{"compound": "K2ZnC2O6", "space_group": "R-3m", "method": "MACE-MPA-0 (machine-learned potential)", "volume [Å3/atom]": 13.2}
{"compound": "NbReS2Te2", "space_group": "P-6m2", "system": "at 3 GPa", "method": "PBE+D3(BJ)", "DOS near E_F (about ±0.2 eV) [states/eV per atom]": 0.977}
{"compound": "ordered NbAs0.25P0.75", "space_group": "C2", "system": "-2% biaxial strain in the (010) plane", "method": "DFT-PBEsol", "remark": "doubtful", "DOS near E_F (about ±0.2 eV) [states/eV per atom]": 0.145}
{"compound": "HfPtSe2Te2", "system": "sheet", "method": "DFT-HSE06", "remark": "doubtful", "electron affinity (EA) [eV]": 4.40}
{"compound": "rutile VO2", "space_group": "P42/mnm", "system": "-1.5% uniaxial strain along [001]", "method": "DFT-PBEsol", "volume [Å3/atom]": 9.6, "observed": "unstrained VO2 (P42/mnm): volume = 9.77 Å³/atom (diffraction)"}
{"compound": "ordered Zr0.4Ti0.6N", "space_group": "R-3m", "system": "at 3 GPa", "method": "DFT-PBEsol", "calculated band gap E_g [eV]": 0.00}
{"compound": "potassium tin bromide KSn2Br5", "space_group": "I4/mcm", "method": "DFT-r2SCAN", "lattice parameter a [Å]": 8.407, "lattice constant c [Å]": 14.68, "mass per unit volume [g/cc]": 4.327, "average nearest-neighbor distance [Å]": 2.889}
{"compound": "ruthenium nickel germanide RuNiGe2", "space_group": "P21", "system": "-1.6% biaxial strain in the (010) plane", "method": "DFT-PBEsol", "volume [Å3/atom]": 13.1}
{"compound": "CrPCl", "system": "two-dimensional (2D) nanosheet, +3% uniaxial strain in its plane, at right angles to a shortest lattice vector, other dimensions held", "method": "DFT-PBEsol", "average nearest-neighbor distance [Å]": 2.341, "thickness excluding van der Waals radii [Å]": 2.526, "d_min(P–first shell) [Å]": 2.251, "longest center-to-vertex distance in the P coordination polyhedron [Å]": 2.264}
{"compound": "intermetallic MnCo3", "space_group": "Pm-3m", "method": "DFT-r2SCAN", "remark": "doubtful", "DOS near E_F (about ±0.2 eV) [states/eV per atom]": 1.855, "average electron speed at the Fermi level [10⁵ m/s]": 2.267}
{"compound": "CdHgSSe", "space_group": "P3m1", "method": "DFT-HSE06", "calculated band gap E_g [eV]": 0.39}
{"compound": "lead cadmium sulfide PbCd2S3", "space_group": "Cmmm", "method": "SevenNet-l3i5 (machine-learned potential)", "formation enthalpy [eV per atom]": -0.33}